First-principles data

When unstrained La4Ni3O10 (Cmce) is measured, the volume is 12.16 Å³/atom (diffraction). When tetragonal La4Ni3O10 ((001) plane strained biaxially by +0.8%) is calculated with PET-OMat-S (machine-learned potential), the volume is 12.5 Å3/atom.
When Ga3AlO6 [R3, no. 146] is calculated with PBE, the volume is 9.7 Å3/atom.
Experimentally, Si (Fd-3m) has a volume of 20.02 Å³/atom (300 K, diffraction). We ran WC on Si and found that its volume is 20.4 Å3/atom.
When LaAl2GaO6 [R3] is calculated with PBEsol, the volume is 10.4 Å3/atom.
When Zn2SSe [P-4m2, no. 115] ((110) plane strained biaxially by +0.75%) is calculated with PBE+D3(BJ), the volume is 21.1 Å3/atom.
When Fe2CoNi [Fm-3m] (at 6 GPa) is calculated with LDA, the volume is 10.3 Å3/atom.
We ran MACE-MPA-0 (machine-learned potential) on K2CuMnF6 [Fm-3m, no. 225] and found that its volume is 14.8 Å3/atom.
When Cu6PAs [P4/mmm, no. 123] is calculated with PET-OMAD-S (machine-learned potential), the volume is 12.1 Å3/atom.
When PbTi2NbO6 [P4/mmm, no. 123] is calculated with PBE, the volume is 11.9 Å3/atom.
Experimentally, CdO (Fm-3m) has a volume of 12.94 Å³/atom (diffraction). When CdO [P4/nmm, no. 129] is calculated with rVV10, the volume is 14.7 Å3/atom.
When Y2GaInN4 [I-4m2, no. 119] is calculated with PBEsol, the volume is 13.0 Å3/atom.
We ran MACE-MPA-0 (machine-learned potential) on MgZn4O5 [Cm, no. 8] and found that its volume is 12.4 Å3/atom.
In experiments on KNbO3 (P4mm), the volume is 12.98 Å³/atom (diffraction). When KNbO3 [Pm-3m] is calculated with PBE, the volume is 13.1 Å3/atom.
We ran r²SCAN on Sn2GeC [P-4m2, no. 115] ((001) plane strained biaxially by -2%) and found that its volume is 21.4 Å3/atom.
When Mg4CdZnAs4 [Pm, no. 6] ((100) plane strained biaxially by -1%) is calculated with PBEsol, the volume is 20.3 Å3/atom.
In the lab, AgI (P63mc) shows a volume of 34.03 Å³/atom (diffraction). When β-AgI [P63mc] is calculated with PET-OMAD-S (machine-learned potential), the volume is 33.8 Å3/atom.
Experimentally, unstrained YHg (Pm-3m) has a volume of 24.92 Å³/atom (diffraction). When YHg [Pm-3m, no. 221] ((001) plane strained biaxially by +1%) is calculated with vdW-DF-cx, the volume is 24.3 Å3/atom.
We ran PET-MAD-S 1.6 (machine-learned potential) on PtPdSi2 [Pmn2_1, no. 31] (under uniaxial strain of -1% in the [010] direction) and found that its volume is 14.9 Å3/atom.
In the lab, Mo5Si3 (I4/mcm) shows a volume of 14.17 Å³/atom (diffraction). We ran PET-OMat-S (machine-learned potential) on tetragonal Mo5Si3 and found that its volume is 14.6 Å3/atom.
When In3GaN4 [P3m1] (+1.2% biaxial strain in the (10-10) plane) is calculated with PBE, the volume is 15.2 Å3/atom.
When Ga3AlAs4 [P-4m2, no. 115] ((001) plane strained biaxially by +1%) is calculated with GFN1-xTB (tight binding), the volume is 23.7 Å3/atom.
When LaSbAl2O6 [R3] is calculated with PBEsol, the volume is 10.9 Å3/atom.
We ran PET-OMat-S (machine-learned potential) on SrAs2O6 [P-31m, no. 162] (external pressure of 4 GPa) and found that its volume is 12.5 Å3/atom.
When unstrained PtS2 (P-3m1) is measured, the volume is 18.26 Å³/atom (diffraction). When PtS2 [P-3m1, no. 164] (under uniaxial strain of +1.6% in the [1-100] direction) is calculated with GFN1-xTB (tight binding), the volume is 16.7 Å3/atom.